First-principles data

cubic Al₃Fe (space group Pm3̄m), -2.4% equibiaxial strain in (110) | MEAM (force field) | average volume per atom 14.3 Å^3/atom
willemite-II Si3N4 (space group I-43d), -1.5% uniaxial strain along [001] | MACE-MPA-0 (machine-learned potential) | average volume per atom 9.7 Å^3/atom [expt.: unstrained Si3N4 (P63/m): volume = 10.40 Å³/atom (295 K, diffraction)]
RuWC2 (space group P3m1) | PBE | average volume per atom 12.4 Å^3/atom
trigonal TiNbAlC (space group P3̄m1), +1.2% [11̄00] uniaxial strain | PBEsol | average volume per atom 14.2 Å^3/atom
Sn2ZrPbO6 (space group P4/mmm) | SevenNet-l3i5 (machine-learned potential) | average volume per atom 15.2 Å^3/atom
CoPd (space group P3m1), no spin | PBE | average volume per atom 13.0 Å^3/atom
cubic AuCs (space group Pm3̄m) | PBE | average volume per atom 42.1 Å^3/atom [expt.: volume = 38.60 Å³/atom (293 K, diffraction)]
Ti8Mo4CN3 (space group P-3m1) | PBEsol | average volume per atom 12.9 Å^3/atom
TiSnS4 (space group Imma), -0.5% uniaxial strain along [001] | PET-MAD-S 1.6 (machine-learned potential) | average volume per atom 21.8 Å^3/atom
TaWN2 (space group Pmm2), -1.5% biaxial strain in the (001) plane | PBE | average volume per atom 10.4 Å^3/atom
spinel Sn3N4 (space group Fd-3m) | revTPSS | average volume per atom 13.4 Å^3/atom
B11 ZrAg | PET-OMAD-S (machine-learned potential) | average volume per atom 19.4 Å^3/atom [expt.: volume = 19.85 Å³/atom (diffraction)]
tetragonal BaTaPO₂ (space group P4/mmm) | r2SCAN | average volume per atom 17.2 Å^3/atom
RuCo2Cu (space group C2/m) | SevenNet-0 (machine-learned potential) (remark: not the ground state) | average volume per atom 12.0 Å^3/atom
chalcopyrite cadmium silicon arsenide | PBE | average volume per atom 24.7 Å^3/atom
tetragonal KLaSn₂O₆ (space group P4/mmm), space group Cm before optimization | PBEsol+D3 | average volume per atom 13.6 Å^3/atom
trigonal TiSiC₂ (space group P3m1) | PBE | average volume per atom 11.9 Å^3/atom
monoclinic SnGeSi₂O₈ (space group C2), -1% equibiaxial strain in (010) | rigid-ion Morse (force field) | average volume per atom 19.1 Å^3/atom
orthorhombic TaW₃O₈ (space group Pmmm), -2.25% equibiaxial strain in (100) | PBEsol | average volume per atom 10.9 Å^3/atom
face-centered cubic copper | PBEsol | average volume per atom 11.2 Å^3/atom [expt.: volume = 11.79 Å³/atom (293 K, diffraction)]
hexagonal delafossite copper scandium oxide | rigid-ion Morse (force field) | average volume per atom 12.7 Å^3/atom [expt.: volume = 12.78 Å³/atom (11 K, diffraction)]
tetragonal bismuth oxyselenide (space group I4/mmm) | PBEsol | average volume per atom 18.3 Å^3/atom [expt.: volume = 18.49 Å³/atom (diffraction)]
monoclinic Ir₃PdGeSi₃ (space group Pm) | PET-OMat-S (machine-learned potential) | average volume per atom 15.1 Å^3/atom
monoclinic CdZn₃S₃Se (space group Cm), +1.6% equibiaxial strain in (001) | LDA | average volume per atom 20.8 Å^3/atom